Simulation summary

We ran GGA-PBE on the zinc aluminum gallium selenide ZnAlGaSe₄ [I4̄, no. 82] and found that its transverse speed of sound in a polycrystal is 2.287 km/s and its elastic Debye temperature is 258.3 K. We ran SevenNet-l3i5 (machine-learned potential) on sodium potassium niobate [R3, no. 146] and found that its transverse speed of sound in a polycrystal is 2.283 km/s and its elastic Debye temperature is 324.5 K. Experiment gives KNaNb2O6 (alloy, Amm2) a Debye temperature of 513.1 K (from elastic constants, ultrasonic interferometry at 2.7-10.8 GPa). We ran r2SCAN+D3(BJ) on Zn₂Ge₂AsP₃ [C2, no. 5] and found that its transverse speed of sound in a polycrystal is 3.415 km/s and its elastic Debye temperature is 413.8 K. We ran MACE-MPA-0 (machine-learned potential) on Al₄ZrBaSi₃Ge [Pm, no. 6] and found that its transverse speed of sound in a polycrystal is 2.938 km/s and its elastic Debye temperature is 352.8 K. When AlGa₂Li₃SO₅ [P1, no. 1] is calculated with SevenNet-0 (machine-learned potential), the transverse speed of sound in a polycrystal is 3.182 km/s and the elastic Debye temperature is 490.8 K. We ran GGA-PBEsol on the yttrium indium oxide Y₅In₃O₁₂ [P1, no. 1] and found that its transverse speed of sound in a polycrystal is 3.131 km/s and its elastic Debye temperature is 442.1 K. We ran MACE-MPA-0 (machine-learned potential) on the aluminum gallium arsenide Al₃GaAs₄ [P4̄3m, no. 215] and found that its transverse speed of sound in a polycrystal is 2.951 km/s and its elastic Debye temperature is 343.1 K. We ran GGA-PBE on PbCs₂GeCl₆ [Fm3̄m, no. 225] and found that its transverse speed of sound in a polycrystal is 1.764 km/s and its elastic Debye temperature is 181.2 K. When RbCsGeF₆ [F4̄3m, no. 216] is calculated with GGA-PBE, the transverse speed of sound in a polycrystal is 1.286 km/s and the elastic Debye temperature is 157.6 K. When the lithium gallium aluminum oxide Li₃GaAl₂O₆ [C2/m, no. 12] is calculated with GGA-PBEsol, the transverse speed of sound in a polycrystal is 4.945 km/s and the elastic Debye temperature is 803.9 K. When YLu2ScO6 [R3] is calculated with GGA-PBEsol, the transverse speed of sound in a polycrystal is 3.277 km/s and the elastic Debye temperature is 450.2 K. We ran GGA-PBE on BiNa₆SbO₈ [P2, no. 3] and found that its transverse speed of sound in a polycrystal is 2.944 km/s and its elastic Debye temperature is 410.8 K.